Simulation summary

Crystal & Space group & Case & Theory & Remark & Result & experiment \\
\hline
Mg4ZnO5 & Immm, no. 71 & ε_biax = -2% in the (010) plane & PBEsol & - & computed min. direct gap 3.645 eV & - \\
Sr2CaSnTe2Se2 & P2/m & - & PBEsol & - & atomic volume 31.1 Å3/atom & - \\
Cu2InAlSeS3 & P1, no. 1 & - & PET-OMAD-S+D3(BJ) (machine-learned potential) & - & Voigt–Reuss–Hill shear modulus 25.53 GPa; Young's modulus E in the Hill approximation 69.43 GPa; νH 0.360; aggregate compressional wave velocity VP 4.968 km s⁻¹; transverse sound velocity vt of the polycrystalline aggregate 2.325 km s⁻¹; Debye temperature (elastic) 289.4 K & - \\
LiIr2Ge2 & I4/mmm & - & MACE-MPA-0 (machine-learned potential) & - & lowest Γ-point phonon frequency excluding acoustic modes (imaginary reported as negative) -126.5 1/cm & - \\
CuZn2GaS4 & I-4, no. 82 & - & HSE06 & - & formation energy from the elements -0.85 eV atom⁻¹ & - \\
In3SbAs2 & I-4m2 & - & r2SCAN & without LO-TO splitting & highest optical phonon frequency at Γ 206 1/cm & - \\
NaKBr2 & Fm-3m & - & PBEsol & - & lowest Γ-point phonon frequency excluding acoustic modes (imaginary reported as negative) 62.52 1/cm; average ε∞ 3.100; directionally averaged long-wavelength refractive index 1.761; linear birefringence (e-ray index minus o-ray index) 0.000 & - \\
LiBaN & P42/mmc, no. 131 & - & PET-OMat-S (machine-learned potential) & - & Voigt–Reuss–Hill shear modulus 18.84 GPa; Young's modulus E in the Hill approximation 49.38 GPa; elastic stiffness c11 82.92 GPa; elastic stiffness c12 11.91 GPa; elastic stiffness c13 26.98 GPa; elastic stiffness c33 98.93 GPa & - \\
TiRuRhAl & F-43m & - & r2SCAN & - & atomic volume 13.8 Å3/atom & - \\
Ti4CdC2P & P-6m2 & - & PET-OMat-S (machine-learned potential) & - & lowest Γ-point phonon frequency excluding acoustic modes (imaginary reported as negative) 67.35 1/cm & - \\
La2Zn2PSbO2 & P4mm & -1.5% uniaxial strain along [100] & PET-OMAD-S (machine-learned potential) & - & strain energy per atom 1.734 meV atom⁻¹; axial stress under uniaxial loading (tensile positive) -1.849 GPa & - \\
Cd3HgS2Te2 & R3m, no. 160 & - & HSE06 & - & computed min. direct gap 0.512 eV & - \\
brownmillerite Sr2In2O5 & Ima2, no. 46 & [001] axis strained by +2%, remaining dimensions unchanged & PBEsol & doubtful & static dielectric constant κ 14.7 & - \\
Sc4HfTiIr6 & C2/m & +0.5% biaxial strain in the (100) plane & PBEsol & - & electronic density of states near the Fermi level (within about 0.4 eV) 0.482 states/eV per atom; strain energy per atom 0.790 meV atom⁻¹; half-trace of the in-plane stress tensor (compression negative) 1.622 GPa & - \\
Zr2Ta2AgAu & P4mm, no. 99 & - & r2SCAN & - & electronic density of states near the Fermi level (within about 0.4 eV) 0.807 states/eV per atom; largest normal-mode wavenumber at the simulation cell's Brillouin-zone center 196.1 1/cm; ΔE_mix vs. P4/nmm ZrTaAg and P4/nmm ZrTaAu -3.677 meV atom⁻¹ & - \\
TaPd & P4/mmm, no. 123 & - & r2SCAN & - & unit-cell edge length a 2.798 Å; c-axis lattice parameter 4.098 Å; ρ_calc 14.87 g/cm^3; mean NN distance 2.798 Å & - \\
BaAlGaPo4 & I222, no. 23 & - & r2SCAN & - & average electron effective mass 0.25 m_0 & - \\
TaIrAl & P-62m, no. 189 & - & r2SCAN & - & ρ(300 K) 73.1 uOhm cm & - \\
ReSTe & F-43m & - & vdW-DF-C09 & doubtful: it includes the strain energy of another functional's geometry & formation energy from the elements -0.51 eV atom⁻¹ & - \\
Hf2ZrSSe5 & Cm, no. 8 & ε_biax = -1% in the (001) plane & rVV10 & - & lowest Γ-point phonon frequency excluding acoustic modes (imaginary reported as negative) 52.26 1/cm & - \\
ZnPbF6 & R-3, no. 148 & - & optB88-vdW & - & formation energy from the elements -2.22 eV atom⁻¹ & - \\
dimolybdenum nitride & P-31m, no. 162 & - & r2SCAN & - & atomic volume 12.2 Å3/atom & Mo2N (I41/amd): volume 11.76 Å³/atom (diffraction) \\
Cu2Ga2Se3S & C2 & - & r2SCAN & - & formation energy from the elements -0.61 eV atom⁻¹ & - \\
Cs3K3BrCl2I3 & Cm, no. 8 & - & EV93 & - & average ε∞ 2.534; directionally averaged long-wavelength refractive index 1.592 & - \\
AgGaTe2 & R3m & on the lattice of AgInTe2 & HSE06 & - & computed energy band gap 0.00 eV & unstrained AgGaTe2 (I-42d): band gap 1.32 eV \\
B4 magnesium selenide & - & - & evGW0@PBEsol & - & computed energy band gap 4.28 eV & MgSe (zinc blende, F-43m): band gap 4.05 eV (300 K) \\
ZrTiGeSi3 & C2, no. 5 & - & r²SCAN+D3(BJ) & - & formation energy from the elements -0.52 eV atom⁻¹ & - \\
R-phase bismuth iron oxide & - & ε_biax = -1% in the (10-10) plane & PBEsol & - & computed min. direct gap 0.820 eV & - \\
GeSSe & I212121, no. 24 & - & TASK & - & average electron effective mass 0.79 m_0 & - \\
sulfuric anhydride & P21/c, no. 14 & ε_biax = +2% in the (010) plane & r²SCAN+rVV10 & - & computed energy band gap 6.15 eV & - \\
La2NiZn & Amm2 & at 6 GPa & PBEsol & - & lowest Γ-point phonon frequency excluding acoustic modes (imaginary reported as negative) 65.90 1/cm & - \\
AlB3N4 & Pm & -1% uniaxial strain along [001] & GFN1-xTB (tight binding) & - & atomic volume 8.0 Å3/atom & - \\